Simulation summary

We ran DFT (PBE) on beryllium carbonate (BeCO3) (space group R-3c) (nonmagnetic calculation) and found that its calculated minimum direct band gap is 4.83 eV. We ran r2SCAN meta-GGA on Li3EuMoN4 (space group P-43m) and found that its cell volume per atom is 13.7 Å³/atom. We ran r2SCAN meta-GGA on La2CoReO6 (space group Fm-3m) and found that its volumetric mass density is 8.29 g cm⁻³, its energy relative to competing phases is 212 meV per atom and its cohesive energy is 6.20 eV atom⁻¹. We ran r2SCAN meta-GGA on AgPaS3 (space group Cmcm) and found that its formation energy from the elements is -1.29 eV atom⁻¹. We ran r2SCAN meta-GGA on TiVSb (space group P63/mmc) (no spin) and found that its calculated electronic band gap is 0.00 eV. When MgCd3S4 (space group Pmn21) is calculated with r2SCAN meta-GGA, the formation energy from the elements is -1.02 eV atom⁻¹. When NaLu4O4I5 (space group Pm) is calculated with DFT (PBE), the calculated minimum direct band gap is 2.84 eV. We ran r2SCAN meta-GGA on KIrF5 (space group C2/c) (remark: the magnetic order is undecided) and found that its magnetic moment is 0.00 μB/atom. We ran r2SCAN meta-GGA on U2Mn (space group P6/mmm) and found that its cell volume per atom is 17.2 Å³/atom. We ran r2SCAN0 on CaThF6 (space group P-6m2) and found that its cell volume per atom is 12.8 Å³/atom. We ran DFT (PBE) on CdMoTeO6 (space group P-421m) and found that its cell volume per atom is 15.0 Å³/atom. As measured, it has a volume of 14.05 Å³/atom (diffraction). We ran r2SCAN meta-GGA on Pt5Si2 (space group R-3m) and found that its magnetic moment is 0.00 μB/atom. When YCo2Ga3 (space group P6/mmm) is calculated with r2SCAN meta-GGA, the formation energy from the elements is -0.41 eV atom⁻¹. When Ra2NiIrO6 (space group Fm-3m) is calculated with r2SCAN meta-GGA, the max. atomic moment is 1.70 μ_B, the net magnetization is 0.00 T and the energy by which FM order is favored over the best competing order is -4 meV per magnetic atom. We ran r2SCAN meta-GGA on Ta3CP (space group Cmcm) and found that its formation energy from the elements is -0.76 eV atom⁻¹. When Rb2PtS5 (space group P2_1/m) is calculated with HSE06 hybrid DFT, the calculated electronic band gap is 1.47 eV.